Computed values

CuIn2SnO6 (P-6m2) by r2SCAN -> mean atomic volume 12.6 Å3/atom
SrPd2As2 (P4/nmm) by PBEsol -> mean atomic volume 19.5 Å3/atom
bulk Janus 3R-MoSSe, 2 GPa by GFN1-xTB (tight binding) (remark: doubtful: it relaxed to a cell whose proportions differ from the given one's by over 8%) -> mean atomic volume 18.0 Å3/atom
HfZr3O8 (Pmm2), -1% biaxial strain in the (100) plane by PBEsol -> mean atomic volume 10.9 Å3/atom
MnVO2S2 (Pm), 8 GPa by PBEsol -> mean atomic volume 11.9 Å3/atom
LiBiSe2 (P4mm) by PET-MAD-S 1.6 (machine-learned potential) -> mean atomic volume 25.4 Å3/atom
ordered Si1.5Ge0.5C (Imm2) by PBE+D3 -> mean atomic volume 13.2 Å3/atom
Bi2Se (P-3m1), -0.5% isotropic strain within the (0001) plane by r2SCAN+D3(BJ) -> mean atomic volume 30.7 Å3/atom
Sr2HfSnO6 (I4/m) by WC -> mean atomic volume 13.5 Å3/atom
CdZnSnO4 (Pmma) by PBE -> mean atomic volume 13.4 Å3/atom
indium arsenide, +0.75% axial strain in the [111] direction by PBE -> mean atomic volume 29.7 Å3/atom [measured: unstrained InAs (F-43m): volume 27.79 Å³/atom (diffraction)]
Ca3Ga2O5Cl2 (I4/mmm) by PBE+D3(BJ) -> mean atomic volume 14.1 Å3/atom
aluminum nitride (Fm-3m), -2% isotropic strain within the (001) plane by PBEsol -> mean atomic volume 8.1 Å3/atom [measured: unstrained AlN (P63mc): volume 10.43 Å³/atom (diffraction)]
trigonal selenium (P3221), -1% isotropic strain within the (0001) plane by PBE+D3(BJ) -> mean atomic volume 24.1 Å3/atom [measured: unstrained Se (P3221): volume 27.10 Å³/atom (diffraction)]
KLiNb2O6 (R3m) by SCAN -> mean atomic volume 15.3 Å3/atom
Ga2AlP2As (P3m1) by GFN1-xTB (tight binding) -> mean atomic volume 22.4 Å3/atom
Hf2NbN3 (P-3m1) by AM05 -> mean atomic volume 11.1 Å3/atom
Sr2SnPbO6 (Pmm2) by PBEsol -> mean atomic volume 14.4 Å3/atom
Sr2SnTiO6 (P4/mmm) by SevenNet-l3i5 (machine-learned potential) -> mean atomic volume 13.1 Å3/atom
ordered TiGa0.5Al0.5 (Pmm2), +3% axial strain in the [100] direction by PET-OMat-S (machine-learned potential) -> mean atomic volume 16.2 Å3/atom
TaMo3S8 (Imm2), -0.75% biaxial strain in the (010) plane by rev-vdW-DF2 -> mean atomic volume 17.9 Å3/atom
BiS (Fm-3m) by LDA -> mean atomic volume 24.5 Å3/atom
ordered PbS0.4Se0.6 (R-3m), +1% axial strain in the [11-20] direction by PBE -> mean atomic volume 28.9 Å3/atom
Ruddlesden-Popper strontium orthotitanate, +1% isotropic strain within the (110) plane by PW91 -> mean atomic volume 14.1 Å3/atom [measured: unstrained Sr2TiO4 (I4/mmm): volume 13.58 Å³/atom (diffraction)]
GaB3N2As2 (R3m) by PBEsol -> mean atomic volume 11.2 Å3/atom
RbPb2I5 (I4/mcm), +0.75% isotropic strain within the (110) plane by PBE+D3(BJ) -> mean atomic volume 39.4 Å3/atom
4H-SiC (P63mc) by PET-OMAD-S+D3(BJ) (machine-learned potential) -> mean atomic volume 10.2 Å3/atom [measured: SiC (27-layer polytype, R3m): volume 10.34 Å³/atom (diffraction)]
KNaVF6 (F-43m) by PBEsol -> mean atomic volume 15.4 Å3/atom
PdNi (P-6m2) by PBE -> mean atomic volume 13.3 Å3/atom
Ni (I4/mmm) by MACE-MPA-0 (machine-learned potential) -> mean atomic volume 10.9 Å3/atom [measured: Ni (Fm-3m): volume 10.94 Å³/atom (293 K, diffraction)]
MgZn2O3 (Cmc21) by PBEsol -> mean atomic volume 11.9 Å3/atom
cubic perovskite potassium magnesium fluoride (Pm-3m) by PBE+D3(BJ) -> mean atomic volume 13.0 Å3/atom [measured: volume 12.67 Å³/atom (diffraction)]